At the PET-OMat-S (machine-learned potential) level, CoPd intermetallic (space group P-6m2, #187) shows a cell volume per atom of 13 Å3/atom. At the optB88-vdW level, SbB2As3 (space group P-6m2, #187) shows an E_form of 0.4 eV atom⁻¹. According to DFT (LDA), PbSn3O4 (lead tin oxide) (space group Cm, #8) has a calculated minimum vertical band gap of 1.469 eV. According to PBEsol+D3(BJ), K2PbSnI6 (space group P4/mmm) (remark: doubtful: it includes the strain energy of another functional's geometry) has an E_form of -1.2 eV atom⁻¹. At the MACE-MPA-0 (machine-learned potential) level, ordered In0.5GaAl0.5O3 (space group R3, #146) shows a bulk modulus B_0 of 186 GPa. At the DFT-PBEsol level, KAsO2 (space group Pbcm, #57) (remark: without LO-TO splitting) shows a top zone-centre optical mode of 824 cm^-1. According to DFT-PBEsol, Ag3Cd3Sn2 (space group Pmm2) has a cell volume per atom of 21 Å3/atom. At the DFT-PBE level, Al3P2As (space group P3m1, #156) shows a m_e* of 0.33 mₑ. At the DFT (LDA) level, ScIn2P2Bi (space group P-6m2) shows a density of states N(E) averaged over approximately E_F ± 0.2 eV of 0.574 states/eV per atom. At the PBE+D4 level, In2AlNSb2 (space group P3m1, #156) (remark: without LO-TO splitting) shows a top zone-centre optical mode of 664 cm^-1. According to RPBE, In7GaAsSb7 (space group Cm) (remark: doubtful: it includes the strain energy of another functional's geometry) has an E_form of -0.1 eV atom⁻¹. At the DFT-PBE level, PbSnHf2O6 (lead tin hafnium oxide) (space group P4/mmm, #123) (under 6 GPa) shows a cell volume per atom of 14 Å3/atom. At the CHGNet 0.3.0 (machine-learned potential) level, WNi intermetallic (space group P4/mmm, #123) (-1.6% equibiaxial strain in (001)) shows a cell volume per atom of 13 Å3/atom. According to DFT-PBE, LaCuZr2O6 (lanthanum copper zirconium oxide) (space group P4/mmm, #123) has a cell volume per atom of 14 Å3/atom. According to MEAM (force field), MnFeCoNi (space group P2/m) (-2.25% biaxial strain in the (001) plane, other dimensions held) has a total energy per atom referenced to zero strain of 16.96 meV/atom and an average in-plane stress (tensile positive) of -11.20 GPa. At the DFT-PBE level, TaNb2C3 (space group C2/m) (C2/m order with 44% unlike pairs) shows a density of states N(E) averaged over approximately E_F ± 0.4 eV of 0.440 states/eV per atom. According to DFT-PBE, rock salt PbS (+1% equibiaxial strain in (001)) has a ρ of 7.200 g/cm^3, an average nearest-neighbor distance of 2.996 Å, a d_min(S–first shell) of 2.996 Å, a d_max from S to its first coordination shell of 3.034 Å and an out-of-plane strain ε_⊥ for the (001) orientation of -0.262 %. Experimentally, unstrained PbS (cubic, Fm-3m) has a density of 7.61 g/cm³. At the DFT (LDA) level, Hf2Ag intermetallic (space group I4/mmm, #139) shows a density of states N(E) averaged over approximately E_F ± 0.2 eV of 0.411 states/eV per atom and an average v_F of 4.998 10⁵ m/s. At the optB86b-vdW level, FeCo2Pt (space group P2/m) shows a density of states N(E) averaged over approximately E_F ± 0.2 eV of 0.945 states/eV per atom, an average v_F of 2.903 10⁵ m/s, a spin polarization ratio near the Fermi energy of -61.04 % and a largest single-site spin moment (m_max) of 2.677 μ_B. At the DFT-PBE level, GeS (space group Cmcm, #63) (remark: doubtful: it includes the strain energy of another functional's geometry) shows an E_form of -0.2 eV atom⁻¹. Measurements on GeS (Pnma) find a formation enthalpy of -0.358 eV/atom (298 K). At the DFT-PBEsol level, α-Mg3Sb2 (-2.25% (0001) biaxial strain, out-of-plane dimension fixed) shows a total energy per atom referenced to zero strain of 9.955 meV/atom and an average in-plane stress (tensile positive) of -2.895 GPa. At the DFT-PBEsol level, Pb2RuTiO6 (lead ruthenium titanium oxide) (space group I4/m, #87) shows a net magnetic moment μ of 0.2 Bohr magnetons per atom. At the DFT-r2SCAN level, In2O3 (space group Pbcn) shows a cell volume per atom of 12 Å3/atom. Experiment gives In2O3 (R-3c) a volume of 12.61 Å³/atom (diffraction). According to DFT-PBE, Hf5ZrCN5 (space group P3m1, #156) (under 8 GPa) has a cell volume per atom of 12 Å3/atom. According to DFT-PBEsol, InAlO3 (indium aluminum oxide) (space group R3c, #161) has a cell length a of 5.147 Å, a c of 13.34 Å, a ρ of 6.178 g/cm^3 and an average nearest-neighbor distance of 1.934 Å. At the DFT-r2SCAN level, Co2Si (cobalt silicide) (space group Fm-3m, #225) (NM calculation) shows a calculated VBM–CBM gap of 0.0 eV. As measured, Co2Si (Pnma) has a band gap of 0 eV (metallic, no gap). According to DFT-PBEsol, NaCl (sodium chloride) (keeping the NaBr lattice) (remark: without LO-TO splitting) has a top zone-centre optical mode of 95 cm^-1. In the lab, unstrained NaCl (rock salt, Fm-3m) shows a zone-centre TO phonon of 165 cm⁻¹. At the DFT-PBEsol level, Föppl-structure LiO (uniaxially strained by -0.8% along [11-20]) shows a total energy per atom referenced to zero strain of 0.230 meV/atom and a uniaxial stress (tension positive) of -1.173 GPa. According to DFT-PBE, Cr2NF (space group R-3m) (remark: doubtful) has a density of states N(E) averaged over approximately E_F ± 0.2 eV of 0.891 states/eV per atom and an average v_F of 2.159 10⁵ m/s. At the DFT (LDA) level, hexagonal Ge2Sb2Te5 (space group P-3m1, #164) (remark: doubtful: the k-points may have missed a band edge, or a crossing of bands) shows a calculated minimum vertical band gap of 0.287 eV. In the lab, Ge2Sb2Te5 (P-3m1) shows an optical gap of 0.5 eV (hexagonal). According to DFT-PBEsol, ZnP4 (zinc phosphide) (space group P41212, #92) has a m_e* of 0.54 mₑ. At the RPBE level, AlB2-type ScB2 (uniaxially strained by +2% along [11-20]) shows a density of states N(E) averaged over approximately E_F ± 0.2 eV of 0.307 states/eV per atom, an average v_F of 5.897 10⁵ m/s, a total energy per atom referenced to zero strain of 5.951 meV/atom and a uniaxial stress (tension positive) of 9.142 GPa.